Computed values

We ran rVV10 on H2InCl5 (P1) and found that its mh* (harmonic average over directions) is 1.538 mₑ, its shear modulus (VRH average) is 4.68 GPa, its Hill Young's modulus EH is 12.07 GPa and its Poisson's ratio from the Hill-averaged bulk and shear moduli is 0.289.

When Mo2W4C3Si3 (P3m1) is calculated with r2SCAN+SOC, the formation energy per atom is -0.07 eV atom⁻¹.

When chalcopyrite-type CuPN2 is calculated with r2SCAN meta-GGA, the unit cell dimension a is 4.461 Å, the c is 7.692 Å, the ρ is 5.318 g/cm³, the average nearest-neighbour interatomic distance is 1.760 Å, the shortest Cu nearest-neighbour distance is 2.095 Å and the first-shell Cu bond distance (max.) is 2.095 Å. Experiment gives it a = 4.503, c = 7.616 Å (powder X-ray diffraction).

When Sr2BaAs2 (P-3m1) is calculated with PBEsol+SOC, the calculated Eg (direct) is 1.384 eV.

We ran r2SCAN meta-GGA on AlKSiO4 (I-4) and found that its lowest zone-center optical phonon frequency (negative if imaginary) is 76.19 cm^-1.

We ran LAK on Ti3Ru (Fm-3m) (remark: doubtful: the cells may be in different spin or electronic states, so their differences needn't come from the stated change) and found that its volume per atom is 16.1 Å3/atom.

We ran optB88-vdW on Ca3In3S3ICl2 (Cm) (remark: doubtful: it includes the strain energy of another functional's geometry) and found that its energy relative to the composition-weighted average of CaInSCl and CaInSI in their R3m forms is 2.610 meV atom⁻¹.

We ran r2SCAN+rVV10 on Rb2CuBr3Cl (Amm2) (remark: not the ground state) and found that its largest atomic spin magnetic moment is 0.498 Bohr magnetons.

When InSc2Lu2N5 (R3m) is calculated with DFT (PBEsol) (remark: without LO-TO splitting), the highest-frequency Γ mode without LO–TO splitting is 606 cm^-1.

We ran HSE06 hybrid DFT on FeV2 (Fddd) and found that its volume per atom is 12.0 Å3/atom.

When Mg6TiNb2Pb3 (C2/m) is calculated with r2SCAN meta-GGA, the calculated band gap Eg is 0.00 eV.

We ran PET-OMAD-S (machine-learned potential) on PdTa2 (P4/nmm) and found that its elastic stiffness c44 is 79.48 GPa, its Poisson's ratio from the Hill-averaged bulk and shear moduli is 0.367, its longitudinal wave speed cL in a polycrystal is 4.171 km/s, its polycrystalline shear wave velocity is 1.909 km/s and its ΘD (elastic) is 250.9 K.